Computed values

DFT (PBEsol) predicts that MnFeCo3Ni3 (space group P4mm) (+2% uniaxial strain along [110]) has a volume of 10.7 Å³ per atom.
HSE06@PBE predicts that Y3In4AlN8 (space group C222) (+4.5% uniaxial strain along [100], other dimensions held) has a calculated band gap of 1.57 eV.
PET-OMAD-S (machine-learned potential) predicts that rock-salt silver fluoride (space group Fm-3m) has an elastic constant C11 of 90.81 GPa, an elastic constant C12 of 64.61 GPa and an elastic constant C44 of -4.92 GPa.
DFT (PBE) gives ordered Hf0.5Zr0.5O2 (space group P-4m2) (remark: doubtful: it includes the strain energy of another functional's geometry) a formation energy of -3.40 eV per atom.
PBE0 predicts that SrCa2F6 (space group I4/mmm) has a calculated smallest direct gap of 9.867 eV.
Experiment gives MnSe2O6 (P21/c) a = 5.061, b = 6.66 Å (single crystal, single-crystal X-ray diffraction, on the paper's own axes). r2SCAN meta-GGA predicts that MnSe2O6 (space group P2_1/c) has a lattice constant a of 5.075 Å, a lattice constant b of 6.776 Å, a lattice constant c of 8.808 Å, a density of 4.098 g/cm³, a mean distance to the nearest neighbour of 1.742 Å and a β of the conventional cell of 124.3 °.
DFT (PBEsol) gives CdZn2Te3 (space group P6_3mc) a volume of 29.9 Å³ per atom.
DFT (PBEsol) gives ordered Ge1.5Si1.5N4 (space group Pm) (+0.8% biaxial strain in the (010) plane) a lattice constant a of 7.884 Å, a lattice constant b of 2.986 Å, a lattice constant c of 7.910 Å, a density of 4.259 g/cm³, a mean distance to the nearest neighbour of 1.777 Å and a shortest distance from Ge to its first shell of neighbours of 1.804 Å.
In experiments on unstrained CuSe2O5 (C2/c), the volume is 13.97 Å³/atom (292 K, diffraction). SevenNet-0+D3(BJ) (machine-learned potential) predicts that copper diselenite (space group C2/c) (+1.5% biaxial strain in the (010) plane) (remark: not the ground state) has a volume of 13.7 Å³ per atom.
r2SCAN meta-GGA predicts that In2Ga3AsN4 (space group P1) (+2.4% uniaxial strain along [001]) has an electron effective mass of 0.06 electron masses.
As measured, C (Fd-3m) has a smallest direct gap of 7.3 eV (diamond, 298 K). HSE06@PBE gives cubic diamond (carbon) a calculated smallest direct gap of 6.943 eV.
PBE+D3(BJ) gives ordered MoSe1.5Te0.5 (space group P3m1) (+1% uniaxial strain along [11-20]) a lattice constant a of 3.335 Å, a lattice constant c of 12.94 Å, a density of 7.371 g/cm³, a mean distance to the nearest neighbour of 2.560 Å, a shortest distance from Se to its first shell of neighbours of 2.526 Å and a longest distance from Se to its first shell of neighbours of 2.546 Å.
r2SCAN meta-GGA predicts that AgIn2 (space group Fm-3m) has a lowest optical phonon at the zone centre (negative if imaginary) of 103.5 cm⁻¹.
DFT (PBE) gives GaBNAs (space group Pmm2) (remark: doubtful: it includes the strain energy of another functional's geometry) a formation energy of -0.03 eV per atom.
r2SCAN meta-GGA gives ordered Ge0.25Sn0.75O (space group Pmm2) (at 4.5 GPa) a calculated band gap of 0.00 eV.
DFT (PBEsol) gives CuAlCr4S8 (space group F-43m) (-1.5% biaxial strain in the (001) plane) a magnetic moment of 0.85 μB per atom.